First-principles data

At the PBE level, vacancy-ordered double perovskite Cs2MoCl6 [Fm-3m] shows a mean atomic volume of 33.2 Å³ per atom. As measured, Cs2MoCl6 (Fm-3m) has a volume of 29.58 Å³/atom (293 K, diffraction).
At the r2SCAN level, Mg3Zn5Te8 [Pm] shows an average electron effective mass of 0.16 mₑ.
At the PBE level, BC2N [Pmm2] (-2.25% biaxial strain in the (100) plane) shows a mean atomic volume of 5.7 Å³ per atom.
According to revPBE, TiPdNi2Si4 [Pm, #6] ((001) in-plane biaxial strain of -2%) has a calculated E_gap of 0.00 eV.
At the PBEsol level, SrC2N2Te2 [C2/c, #15] shows a formation energy per atom of -0.11 eV/atom.
At the MACE-MPA-0 (machine-learned potential) level, Ca2TiGeO6 [R3, #146] shows a formation energy per atom of -2.82 eV/atom.
According to PBEsol, ZrSe2 [P42/nmc, #137] (remark: doubtful) has a reciprocal of the direction-averaged inverse hole effective mass of 0.244 mₑ.
At the r2SCAN level, fluorite IrO2 [Fm-3m, #225] shows a mean atomic volume of 9.9 Å³ per atom. In the lab, IrO2 (P42/mnm) shows a volume of 10.68 Å³/atom (diffraction).
According to PBE, IrCo [R-3m, #166] has a density of electronic states g(E) within roughly 0.4 eV on either side of the Fermi level of 1.266 states/eV per atom and a maximum site-projected spin moment of 1.500 Bohr magnetons.
According to PBE, HfSSe [R3m, #160] (+2% uniaxial strain parallel to [1-100]) has an average electron effective mass of 0.27 mₑ.
According to PBE, NbW3O8 [P2/m] (on the lattice of NbTi3O8) has an average distance from each atom to its closest neighbor of 1.947 angstrom and an average of the 6 shortest interatomic distances from the W site of 1.999 angstrom.
At the SevenNet-0 (machine-learned potential) level, Al4P3As [Cm, #8] shows an incompressibility of 86 GPa.
According to SevenNet-0 (machine-learned potential), PdNi3Ge4 [Pm, #6] (uniaxially strained by -3% along [100], zero transverse strain) has a total energy per atom referenced to zero strain of 7.675 meV per atom and a stress along the uniaxial loading direction (positive for tension) of -5.820 GPa.
According to PBEsol, W2MoO9 [Cmmm, #65] (+1.5% uniaxial strain parallel to [010]) has a calculated direct band gap of 0.947 eV.
According to SevenNet-0 (machine-learned potential), HgInAl [F-43m, #216] has an elastic stiffness coefficient c11 of 37.19 GPa, an elastic stiffness coefficient c12 of 44.86 GPa and an elastic stiffness coefficient c44 of 0.49 GPa.
According to PBE, Ag2S [Cmcm, #63] ((100) in-plane biaxial strain of -2.4%) has a total energy per atom referenced to zero strain of 3.768 meV per atom and a ⟨σ_∥⟩ (tension positive) of -1.329 GPa.